{"formula": "zinc blende Si0.5Ge0.5", "case": "-0.5% biaxial strain in the (001) plane", "xc": "Tersoff (force field)", "cell volume per atom [Å³ per atom]": 21.1}
{"formula": "ordered Na0.5Li0.5Ta0.5Nb0.5O3", "sg": "C2, monoclinic", "case": "-1% uniaxial strain along [001]", "xc": "GGA-PBE", "cell volume per atom [Å³ per atom]": 13.3}
{"formula": "TiNiAl2", "sg": "I4/mmm", "case": "+4.5% uniaxial strain along [001]", "xc": "MEAM (force field)", "remark": "doubtful: it relaxed to a cell whose proportions differ from the given one's by over 8%", "cell volume per atom [Å³ per atom]": 15.1}
{"formula": "CuInSi", "sg": "I4mm, tetragonal", "xc": "LDA", "cell volume per atom [Å³ per atom]": 16.3}
{"formula": "La2CoCuSb4", "sg": "P-4m2", "case": "-1.5% biaxial strain in the (001) plane", "xc": "GGA-PBEsol", "cell volume per atom [Å³ per atom]": 23.5}
{"formula": "SrAl2HfO6", "sg": "P4/mmm, tetragonal", "case": "at 6 GPa", "xc": "GGA-PBE", "cell volume per atom [Å³ per atom]": 10.0}
{"formula": "ordered MoSSe0.5Te0.5", "sg": "P3m1, trigonal", "xc": "LDA", "cell volume per atom [Å³ per atom]": 19.2}
{"formula": "ZrSiO4", "sg": "Cmmm", "measured": "ZrSiO4 (I41/amd): volume 10.99 Å³/atom (diffraction)", "xc": "PW91", "cell volume per atom [Å³ per atom]": 10.5}
{"formula": "ScGaO3", "sg": "R-3, rhombohedral", "xc": "MACE-MPA-0 (machine-learned potential)", "cell volume per atom [Å³ per atom]": 11.0}
{"formula": "SnSiO4", "sg": "Cmmm", "xc": "GGA-PBEsol", "cell volume per atom [Å³ per atom]": 10.0}
{"formula": "ordered Ge0.25Si0.75O2", "sg": "C2, monoclinic", "case": "-2.4% biaxial strain in the (100) plane", "xc": "GGA-PBEsol", "cell volume per atom [Å³ per atom]": 14.1}
{"formula": "IrCuAl6", "sg": "P-6m2, hexagonal", "xc": "revTPSS", "cell volume per atom [Å³ per atom]": 15.2}
{"formula": "bcc elemental tin", "measured": "Sn (I41/amd): volume 27.05 Å³/atom (diffraction)", "xc": "SevenNet-l3i5 (machine-learned potential)", "cell volume per atom [Å³ per atom]": 27.9}
{"formula": "Pb5SnSe6", "sg": "P2/m, monoclinic", "case": "+0.8% biaxial strain in the (010) plane", "xc": "GGA-PBE", "cell volume per atom [Å³ per atom]": 30.0}
{"formula": "CaMgTi2O6", "sg": "Imm2, orthorhombic", "xc": "rigid-ion Morse (force field)", "cell volume per atom [Å³ per atom]": 10.8}
{"formula": "Li2PtGa", "sg": "F-43m", "measured": "volume 13.97 Å³/atom (diffraction)", "xc": "GGA-PBEsol", "cell volume per atom [Å³ per atom]": 13.6}